DFT results

TaAsP [Cm, #8] by PET-MAD-S 1.6 (machine-learned potential) => mean atomic volume 17.0 Å^3/atom
orthorhombic strontium hafnium oxide [Pnma, #62] by vdW-DF-C09 (remark: doubtful: it includes the strain energy of another functional's geometry) => E_form -3.74 eV/atom; vs experimental value: formation enthalpy -1784 kJ/mol (298 K, Kubaschewski's thermochemical tables)
Rh3Si2 [P-3m1], (0001) surface, 15.1 Å film by WC => density of electronic states g(E) within roughly 0.2 eV on either side of the Fermi level 0.447 states/eV per atom
AuAg9In2 [P4/mmm, #123] by DFT (LDA) => density of electronic states g(E) within roughly 0.4 eV on either side of the Fermi level 0.295 states/eV per atom
InGaAlSb3 [Imm2], (100) surface, 4.4 Å film by DFT-HSE06 => conduction band minimum below the vacuum level 3.69 eV
ordered PdSi0.5Ge0.5(001) surface [P21, #4], 16.1 Å film by DFT-r2SCAN => density of electronic states g(E) within roughly 0.2 eV on either side of the Fermi level 0.323 states/eV per atom
PbSnSSe(11-20) surface [R3m, #160], 6.3 Å film by revTPSS => ionization potential 4.19 eV
Cd4SnSiO8 [F-43m] by PW91 => computed max. energy gap near EF 0.462 eV, computed electronic gap between occupied and empty levels 0.462 eV
ordered Rb0.5K0.5H(11-20) surface [R-3m, #166], 8.3 Å film by HSE06+D3(BJ) => computed Eg^dir 3.139 eV
W3S4Se2 [Cm, #8], sheet, 2 layers by r2SCAN+D3(BJ) => ⟨dNN⟩ 2.432 Å, thickness excluding van der Waals radii 9.647 Å, avg. interlayer spacing 6.356 Å
tungsten digermanide [I4/mmm, #139] by PW91 => density of electronic states g(E) within roughly 0.2 eV on either side of the Fermi level 0.268 states/eV per atom, avg. Fermi velocity vF 4.586 10⁵ m/s
chalcopyrite silver indium ditelluride, neutral Te_In, 32-atom cell, from the pure elements by AM05 (remark: doubtful: it includes the strain energy of another functional's geometry) => defect formation enthalpy ΔHf 2.28 eV